Computed values

At the r2SCAN level, the sodium silver aluminum sulfide NaAgAl₂S₄ (I4̄) (+2% biaxial strain in the (001) plane) shows a min. optical phonon freq. at Γ (imag. as negative) of 59.47 cm-1. At the PBEsol level, the Fe-Ga compound Fe₃Ga (Immm) shows an electronic DOS in a window of about ±0.2 eV centered on the Fermi energy of 0.786 states/eV per atom, an avg. Fermi velocity v_F of 2.879 10⁵ m/s, a spin polarisation near the Fermi level of -21.94 % and a largest atomic spin magnetic moment of 2.258 μ_B. In experiments on Fe3Ga (Fm-3m), the ordered moment is 1.7 μB (for Fe). According to LDA, trimanganese silicide (Pm3̄n) has an electronic DOS in a window of about ±0.2 eV centered on the Fermi energy of 1.538 states/eV per atom, a spin polarisation near the Fermi level of 16.75 % and a largest atomic spin magnetic moment of 0.326 μ_B. Experiment gives Mn3Si (DO3, Fm-3m) an ordered moment of 0.19 μB (for Mn, A,C site). According to r2SCAN, HfAg5 (P4/mmm) has an E_f of 0.04 eV atom⁻¹. According to HSE06, BiLa₄O₄Sb (Cmmm) has a calculated bandgap energy of 0.00 eV. According to LDA, Ru2CuPtO8 (Immm) has an E_f of -1.17 eV atom⁻¹. According to SCAN, the Y-Pd-Ag compound Y₃PdAg₂ (P4/mmm) has an electronic DOS in a window of about ±0.4 eV centered on the Fermi energy of 0.635 states/eV per atom. At the r²SCAN+D3(BJ) level, Hf₂S₅Te₃Zr₂ (Pm) shows an electronic DOS in a window of about ±0.4 eV centered on the Fermi energy of 0.151 states/eV per atom. According to r2SCAN, the Ti-Nb-W-Al compound TiNbWAl₉ (Fmm2) has an electronic DOS in a window of about ±0.4 eV centered on the Fermi energy of 0.204 states/eV per atom. According to r2SCAN, the Sc-Hf-Ag compound Sc₄HfAg (P4/mmm) has a calculated bandgap energy of 0.00 eV. According to MS-B86bl, the scandium zinc titanium oxide Sc₂ZnTiO₆ (R3̄) has a reciprocal of the direction-averaged inverse hole effective mass of 1.137 m₀. According to r²SCAN+rVV10+SOC, S₂Se₄Sn₂Zr (C2/m) (at 0.5 GPa) has a volume per atom of 24.8 Å3/atom. At the HSE06 level, the tantalum niobium nitride TaNb₅N₆ (P6̄m2) (remark: doubtful: it includes the strain energy of another functional's geometry) shows an E_f of -1.25 eV atom⁻¹. According to PBEsol, ilmenite TiNiO3 (R-3) (remark: not the ground state) has a min. optical phonon freq. at Γ (imag. as negative) of 194.9 cm-1. At the PBEsol level, the Ru-Cu compound Ru₂Cu (I4/mmm) shows a room-temperature resistivity of 6.8 μΩ cm. According to BEEF-vdW, HfVSe2Te2 (P-6m2) (on the lattice of HfMoSe2Te2) has a net magnetization of 0.18 μB/atom.